According to r2SCAN, P substituting for Ge (site 6 of 9) in Ge9Si7 [R3m] (1 in 27) has a computed widest gap near the Fermi level of 0.516 eV and a computed gap between filled and empty levels of 0.000 eV. According to HSE06, Bi_Ge in BaSrGeSe4 [P21/m] (1-in-4 replacement) has a computed widest gap near the Fermi level of 1.227 eV, a computed gap between filled and empty levels of 0.670 eV, a net spin moment of the cell of 1 μB and a largest spin moment on one atom of 0.214 μB. According to PBEsol, Al_Mn in Ruddlesden–Popper Ca3Mn2O7 [Cmc21] (x_Al = 12.5%) (remark: not the ground state) has a computed widest gap near the Fermi level of 0.418 eV and a computed gap between filled and empty levels of 0.000 eV. As measured, undoped Ca3Mn2O7 (Cmc21) has a band gap of 1.29 eV (polycrystal, 295 K, diffuse reflectance). At the HSE06 level, Ge_Al in In2Ga2AlN5 [Cm] (x_Ge = 14.3%) shows a computed widest gap near the Fermi level of 1.735 eV and a computed gap between filled and empty levels of 0.000 eV. At the DD-RSH-CAM level, Sr_Ba in BaMgLa2O5 [Immm] (1-in-5 replacement) shows a computed widest gap near the Fermi level of 5.488 eV and a computed gap between filled and empty levels of 5.488 eV. According to HSE06, Te_P (site 3 of 4) in In5AlP4As2 [Pm] (1-in-16 replacement) has a computed widest gap near the Fermi level of 1.149 eV and a computed gap between filled and empty levels of 0.000 eV. At the r2SCAN level, v_Mg⁰ (site 1 of 3) in Mg5VO6 [C2/m] (36-atom simulation cell) (remark: doubtful) shows a computed widest gap near the Fermi level of 2.177 eV. At the HSE06 level, a neutral O vacancy in Ba3In2O4S2 [I4/mmm] (33-atom cell) shows a computed widest gap near the Fermi level of 1.043 eV and a computed gap between filled and empty levels of 1.043 eV.